DFT results

| compound | symmetry | system | method | remark | calculated band gap [eV] | experiment |
|---|---|---|---|---|---|---|
| (NO2)8Pt(AsF6)7F6 | No. 2 | - | HSE06 hybrid DFT | - | 1.75 | - |
| β-silver(I) selenide | - | no spin | r2SCAN+rVV10 | - | 0.00 | Ag2Se (P212121): band gap 0.15 eV |
| CsEr2Ag3Te5 | No. 63 | - | HSE06 hybrid DFT | 4f levels left out | 1.67 | - |
| Sc3Si5 | P-62m | - | GGA-PBEsol | - | 0.00 | - |